At the DD-RSH-CAM level, LaInSe3 (space group Pnma) (keeping the LaLuSe3 lattice) shows a computed band gap of 1.8 eV.
According to DSH, BeZnTe2 (space group P-4m2) (uniaxial [001] strain of -0.75%) has a computed band gap of 2.9 eV.
According to DFT (LDA), NaTlSSe (space group I2_12_12_1) has a computed band gap of 0.8 eV.
At the B1WC level, ordered AlP0.5Sb0.5 (space group R3m) (under an applied pressure of 3 GPa) shows a computed band gap of 1.0 eV.
At the DFT-PBEsol level, TaNb3W2C3 (space group P3m1) shows a computed band gap of 0.0 eV.
According to hybrid DFT (HSE06), Cd2Zn2S3Se (space group R3m) has a computed band gap of 2.2 eV.
At the DFT (LDA) level, InGa2P3 (space group I-4m2) (+1.2% biaxial strain in the (001) plane) shows a computed band gap of 0.9 eV.
According to DFT-PBEsol, In3GaP2Sb2 (space group R3m) (+1.2% biaxial strain in the (0001) plane) has a computed band gap of 0.0 eV.
At the r2SCANh level, chalcopyrite BeSiN2 ((110) biaxial strain, ε = -1%) shows a computed band gap of 4.9 eV.
According to mBEEF, GeSe (space group Cmcm) (keeping the GeTe lattice) has a computed band gap of 0.0 eV. In the lab, unstrained GeSe (Pnma) shows a band gap of 1.13 eV (single crystal, room-temperature absorption).
According to rVV10, ordered BBr0.5I2.5 (space group Pm) (under an applied pressure of 6 GPa) has a computed band gap of 1.7 eV.
According to hybrid DFT (HSE06), NbRh5 (space group Cmmm) has a computed band gap of 0.0 eV.
At the DFT (r2SCAN) level, KAuC2 (space group P4_2/mmc) shows a computed band gap of 2.2 eV.
At the DFT-PBEsol level, W2MoC2Si (space group Cm) shows a computed band gap of 0.0 eV.
At the LC-ωPBE level, Ga6P2AsSb3 (space group P3m1) (uniaxially strained by +3.6% along [0001], zero transverse strain) shows a computed band gap of 4.2 eV.
At the vdW-DF-cx level, Cs2TiF4Cl2 (space group C2/m) (under an applied pressure of 1 GPa) shows a computed band gap of 3.2 eV.
At the PBEsol+SOC level, Pd5Zn (space group Cmmm) shows a computed band gap of 0.0 eV.
At the hybrid DFT (HSE06) level, perovskite YRuO3 (+2.4% (010) biaxial strain, out-of-plane dimension fixed) (remark: doubtful) shows a computed band gap of 1.5 eV. In the lab, unstrained YRuO3 (Pnma) shows a band gap of 0.07 eV (temperature dependence of resistivity).
According to r2SCANh, CsLi2As (space group R-3m) has a computed band gap of 1.4 eV.
According to HISS, IrRuO4 (space group P-421m) (2 + 2 superlattice) has a computed band gap of 0.0 eV.
According to hybrid DFT (HSE06), LiLu2NbO6 (space group R3) (keeping the LiSc2NbO6 lattice) has a computed band gap of 5.5 eV.
According to hybrid DFT (HSE06), CaMgYZn (space group P4mm) has a computed band gap of 0.0 eV.
According to TASK, MnAlSn (space group I4mm) has a computed band gap of 0.7 eV.
According to HSE03, IrPS (space group P2_13) has a computed band gap of 2.5 eV.